First-principles data

## tetragonal VCoCuAl (P4mm), (110) facet, 5.9 Å film
GGA-PBE results
net spin moment: 0.0 Bohr magnetons per atom

## Ni2B (I4/mcm), P substituting for B, 1 in 8
GGA-PBEsol results
ΔE_sub: -0.2 eV

## WMoSi4 (Cmmm)
WC results
remark: doubtful: it includes the strain energy of another functional's geometry
formation energy from the elements: -0.5 eV/atom

## rhombohedral HfTaC2 (R-3m), (11-20) facet, 6.4 Å film
GGA-PBE results
average DOS within approximately ±0.2 eV of the Fermi level: 0.423 states/eV per atom

## orthorhombic La2Mn3AuSi4 (C222)
r2SCAN meta-GGA results
average DOS within approximately ±0.4 eV of the Fermi level: 0.438 states/eV per atom
electron spin polarization in an energy window around EF: -5.93 %
largest local magnetic moment (spin contribution): 3.495 μ_B

## cubic BaSrZnWO6 (F-43m)
PET-OMAD-S+D3(BJ) (machine-learned potential) results
average volume per atom: 13 Å³/atom

## tetragonal Al3P2As (I-4m2), (100) facet, 5.9 Å film
r²SCAN+D3(BJ) results
ionization potential (IP): 5.7 eV

## trigonal Be2GaTi3 (P-3m1)
GGA-PBEsol results
average DOS within approximately ±0.4 eV of the Fermi level: 0.676 states/eV per atom

## rhombohedral Ge5Si9 (R3m), Sb_Si (site 6 of 9), 3.7% Sb
GGA-PBE results
lattice parameter along the a axis: 3.956 Å
cell length c: 67.70 Å
⟨dNN⟩ (dopant site, 4-fold coordination): 2.632 Å
volume change per atom: 1.400 %

## tetragonal SrTiO3 (I4/mcm)
rigid-ion Morse (force field) results
remark: doubtful
single-crystal elastic constant C44: 125.9 GPa
Hill-averaged Poisson ratio: 0.261
longitudinal acoustic velocity (polycrystalline average): 7.675 km s⁻¹
isotropic aggregate VS: 4.367 km s⁻¹
elastic-constant Debye temperature TD: 630.1 K
lab value: Debye temperature 495 K (single crystal, calorimetric, relaxation calorimetry); SrTiO3 (perovskite, Pm-3m): longitudinal speed of sound 8.03 km/s (isotropic aggregate), transverse speed of sound 4.77 km/s (isotropic aggregate); SrTiO3 (perovskite, cubic, Pm-3m): Poisson's ratio 0.226 (298 K, Hill average of single-crystal constants, ultrasonic pulse)

## BC8 carbon
GFN1-xTB (tight binding) results
average volume per atom: 5 Å³/atom
lab value: C (Fd-3m): volume 5.67 Å³/atom (313 K, diffraction)

## tetragonal beryllium oxide (P4_2/mnm), (001) facet, 9.4 Å film
GGA-PBEsol results
ionization potential (IP): 7.0 eV